Computed values

At the HSE06 hybrid DFT level, Pt3HgO6 (Cmmm) shows a theoretical least direct gap of 1.15 eV. At the HSEsol level, AgAlGeSe4 (I-4) shows a theoretical least direct gap of 2.48 eV and a density of 5.07 g/cm³. According to HSE06 hybrid DFT, KTaO3 (Pm-3m) has a theoretical least direct gap of 4.23 eV. In experiments on it, the smallest direct gap is 4.15 eV (295 K, spectroscopic ellipsometry). According to HSE06 hybrid DFT, Ga2TlF7 (I4/mmm) has a theoretical least direct gap of 4.29 eV. At the r2SCANh level, AlMg2LiS4 (Pmn21) shows a theoretical least direct gap of 5.14 eV, a density of 2.05 g/cm³ and an energy above competing phases of 11 meV/atom. According to r2SCANh, HfTi2O6 (P312) has a theoretical least direct gap of 3.27 eV, a density of 6.35 g/cm³ and an energy above competing phases of 172 meV/atom. According to HSE06 hybrid DFT, Lu2BeO4 (Fddd) has a theoretical least direct gap of 5.09 eV. At the r2SCAN meta-GGA level, VCr4CuS8 (P3m1) shows a theoretical least direct gap of 0.41 eV. At the HSE06 hybrid DFT level, Cs4Sn3I2Br10 (Cm) shows a theoretical least direct gap of 0.95 eV. At the HSE06 hybrid DFT level, Sn3Ge2Br8 (P3m1) shows a theoretical least direct gap of 0.43 eV. According to HSE06 hybrid DFT, ThPbOSe2 (P4/nmm) has a theoretical least direct gap of 1.33 eV. According to HSE06 hybrid DFT, CsAu3S2 (Cmcm) has a theoretical least direct gap of 3.17 eV. At the HSE06 hybrid DFT level, CsYZn3Te5 (R3m) shows a theoretical least direct gap of 1.96 eV. According to HSEsol, AgCs2I3 (Pnma) has a theoretical least direct gap of 3.66 eV and a density of 4.63 g/cm³. At the HSEsol level, NaAgTe (Pnma) shows a theoretical least direct gap of 1.18 eV and a density of 5.84 g/cm³. At the PBE0 level, Be2NbH9 (P1) shows a theoretical least direct gap of 5.03 eV and a density of 2.03 g/cm³. According to HSE06 hybrid DFT, AgHgSI (P212121) has a theoretical least direct gap of 2.28 eV. According to HSE06 hybrid DFT, NdO2H (P21) (remark: 4f levels left out) has a theoretical least direct gap of 5.77 eV. According to HSE06 hybrid DFT, ThBiO2F3 (P21/m) has a theoretical least direct gap of 4.88 eV and a theoretical band gap with spin-orbit coupling of 4.37 eV. According to HSE06 hybrid DFT, SnPbSeS (Pmc21) has a theoretical least direct gap of 1.37 eV. According to HSE06 hybrid DFT, Au3RbSe2 (P-3m1) has a theoretical least direct gap of 2.94 eV, a density of 7.19 g/cm³ and an energy above competing phases of -65 meV/atom. At the r2SCANh level, SnTiCa2O6 (P21/c) shows a theoretical least direct gap of 4.78 eV, a theoretical band gap with spin-orbit coupling of 4.66 eV, a density of 4.88 g/cm³ and an energy above competing phases of 9 meV/atom. At the HSE06 hybrid DFT level, α-MnSe (Fm-3m) shows a theoretical least direct gap of 3.04 eV and a density of 5.47 g/cm³. In experiments on it, the density is 5.45 g/cm³. In experiments on MnSe (F-43m), the band gap is 3.4 eV (film). According to HSE06 hybrid DFT, ZnMgAgF7 (P1) has a theoretical least direct gap of 3.00 eV.